Task: estimate the DFT (PBEsol) result for PbZnCu2Se4 [I-42m].
Answer: N(E) within ~0.2 eV of E_F 0.300 states/eV per atom

Q: What does rSCAN give for AgPt5P [P4/mmm]?
A: The N(E) within ~0.2 eV of E_F is 0.689 states/eV per atom.

Q: What does PBEsol+SOC give for PdZrTe4 [P-3m1]?
A: The N(E) within ~0.2 eV of E_F is 0.414 states/eV per atom.

Task: estimate the DFT (LDA) result for Pt7AgGe2 [Cm] (remark: doubtful).
Answer: N(E) within ~0.2 eV of E_F 0.507 states/eV per atom

Q: What does hybrid DFT (HSE06) give for Al3PtNbTi [Amm2]?
A: The N(E) within ~0.2 eV of E_F is 0.404 states/eV per atom, the Voigt–Reuss–Hill shear modulus is 86.10 GPa, the Hill-averaged Young's modulus is 218.4 GPa, the Poisson's ratio (Voigt–Reuss–Hill average) is 0.268, the polycrystalline longitudinal sound velocity is 6.050 km s⁻¹ and the polycrystalline transverse sound velocity is 3.404 km s⁻¹.

Task: estimate the DFT (LDA) result for AlCuRu2 [Pmmm].
Answer: N(E) within ~0.2 eV of E_F 1.304 states/eV per atom and mean magnitude of the group velocity on the Fermi surface 3.364 10⁵ m/s

Task: estimate the WC result for CrPbF6 [R-3m].
Answer: N(E) within ~0.2 eV of E_F 0.735 states/eV per atom, spin polarization P close to the Fermi level 100 % and maximum local spin moment 1.878 μB

Q: What does DFT (PBEsol) give for InLa2Zn3Al4 [P-4m2]?
A: The N(E) within ~0.2 eV of E_F is 0.287 states/eV per atom, the Voigt–Reuss–Hill shear modulus is 50.49 GPa, the Hill-averaged Young's modulus is 124.2 GPa, the elastic stiffness coefficient c11 is 132.4 GPa, the elastic stiffness coefficient c12 is 33.71 GPa and the elastic stiffness coefficient c13 is 58.72 GPa.

Task: estimate the optPBE-vdW result for W3Ta2Hf [Cmm2].
Answer: N(E) within ~0.2 eV of E_F 0.933 states/eV per atom

Q: What does DFT (LDA) give for Heusler AlCo2Nb [Fm-3m] (+1.5% [001]/[110] shear strain)?
A: The N(E) within ~0.2 eV of E_F is 0.734 states/eV per atom, the mean magnitude of the group velocity on the Fermi surface is 2.244 10⁵ m/s, the spin polarization P close to the Fermi level is 2.77 % and the maximum local spin moment is 0.849 μB.
In the lab, unstrained AlCo2Nb (Fm-3m) shows an ordered moment of 0.67 μB (for Co).

Task: estimate the hybrid DFT (HSE06) result for Bi2Cd2Sr [P-3m1].
Answer: N(E) within ~0.2 eV of E_F 0.036 states/eV per atom, Voigt–Reuss–Hill shear modulus 17.13 GPa, Hill-averaged Young's modulus 44.32 GPa, Poisson's ratio (Voigt–Reuss–Hill average) 0.294, polycrystalline longitudinal sound velocity 2.815 km s⁻¹ and polycrystalline transverse sound velocity 1.521 km s⁻¹

Task: estimate the DFT (r2SCAN) result for GaCdPdBa [R3m] (ε_[0001] = +1%, uniaxial).
Answer: N(E) within ~0.2 eV of E_F 0.571 states/eV per atom, mean magnitude of the group velocity on the Fermi surface 5.147 10⁵ m/s, strain energy 0.215 meV atom⁻¹ and longitudinal stress in uniaxial tension (+) or compression (−) 0.349 GPa

Q: What does DFT (PBEsol) give for Ta2TiGeSi5 [C2]?
A: The N(E) within ~0.2 eV of E_F is 0.247 states/eV per atom, the Voigt–Reuss–Hill shear modulus is 140.5 GPa, the Hill-averaged Young's modulus is 333.8 GPa, the Poisson's ratio (Voigt–Reuss–Hill average) is 0.188, the polycrystalline longitudinal sound velocity is 6.764 km s⁻¹ and the polycrystalline transverse sound velocity is 4.194 km s⁻¹.

Task: estimate the optB88-vdW result for GaPtTa [P63/mmc].
Answer: N(E) within ~0.2 eV of E_F 0.666 states/eV per atom

Q: What does r2SCAN+SOC give for In2Ir2B [Immm] (under 1.5 GPa)?
A: The N(E) within ~0.2 eV of E_F is 0.305 states/eV per atom.

Q: What does MGGAC give for BiVZr [I4/mmm]?
A: The N(E) within ~0.2 eV of E_F is 0.484 states/eV per atom, the spin polarization P close to the Fermi level is -43.60 % and the maximum local spin moment is 0.979 μB.

Q: What does TPSS give for Sc2SeS [R3m]?
A: The N(E) within ~0.2 eV of E_F is 0.210 states/eV per atom and the mean magnitude of the group velocity on the Fermi surface is 2.791 10⁵ m/s.

Task: estimate the DFT (r2SCAN) result for NiRhMg4 [P4/mmm] (remark: doubtful).
Answer: N(E) within ~0.2 eV of E_F 0.374 states/eV per atom

Task: estimate the optPBE-vdW result for Mo3Ge [P4/mmm].
Answer: N(E) within ~0.2 eV of E_F 1.084 states/eV per atom and mean magnitude of the group velocity on the Fermi surface 3.728 10⁵ m/s

Q: What does DFT (LDA) give for Pd2LuBaP2 [P-3m1] (at the lattice parameters of BaLaPd2P2)?
A: The N(E) within ~0.2 eV of E_F is 0.235 states/eV per atom.

Task: estimate the hybrid DFT (HSE06) result for Cu4Si [Cmmm].
Answer: N(E) within ~0.2 eV of E_F 0.272 states/eV per atom

Task: estimate the DFT (PBEsol) result for ZrHfC2 [Pmmn].
Answer: N(E) within ~0.2 eV of E_F 0.145 states/eV per atom

Q: What does MS-PBEl give for La2Y2PSbBi2 [P2/m]?
A: The N(E) within ~0.2 eV of E_F is 0.144 states/eV per atom.

Task: estimate the hybrid DFT (HSE06) result for La2Rh2Ag [P2/m] (+2.4% biaxial strain in the (001) plane, other dimensions held).
Answer: N(E) within ~0.2 eV of E_F 0.456 states/eV per atom

Task: estimate the DFT (PBEsol) result for Au5Nb [Cmmm].
Answer: N(E) within ~0.2 eV of E_F 0.869 states/eV per atom

Q: What does rev-vdW-DF2 give for ZrSc3 [Pm-3m]?
A: The N(E) within ~0.2 eV of E_F is 1.502 states/eV per atom.

Q: What does DFT (LDA) give for PtTiSSe3 [Pm]?
A: The N(E) within ~0.2 eV of E_F is 0.078 states/eV per atom.

Q: What does r2SCAN+rVV10 give for tricopper antimonide [I4/mmm]?
A: The N(E) within ~0.2 eV of E_F is 0.349 states/eV per atom and the mean magnitude of the group velocity on the Fermi surface is 8.930 10⁵ m/s.

Task: estimate the MS0 result for CrNb2Ti [P4/mmm] (at the lattice parameters of TiV2Cr).
Answer: N(E) within ~0.2 eV of E_F 0.949 states/eV per atom and mean magnitude of the group velocity on the Fermi surface 4.844 10⁵ m/s

Task: estimate the DFT (PBEsol) result for Mn3Ti2Y [P4/mmm] (at the lattice parameters of YTi2Ru3) (remark: doubtful).
Answer: N(E) within ~0.2 eV of E_F 1.049 states/eV per atom, spin polarization P close to the Fermi level -45.93 % and maximum local spin moment 1.956 μB

Task: estimate the HISS result for PdZr2Sb3 [P-4m2].
Answer: N(E) within ~0.2 eV of E_F 0.333 states/eV per atom

Task: estimate the DFT (PBEsol) result for ZnNa3F6 [R3] (at the lattice parameters of Na3HgF6) (remark: doubtful: the average over energy may be far from the value at the Fermi level itself, and can even change the other way).
Answer: N(E) within ~0.2 eV of E_F 1.057 states/eV per atom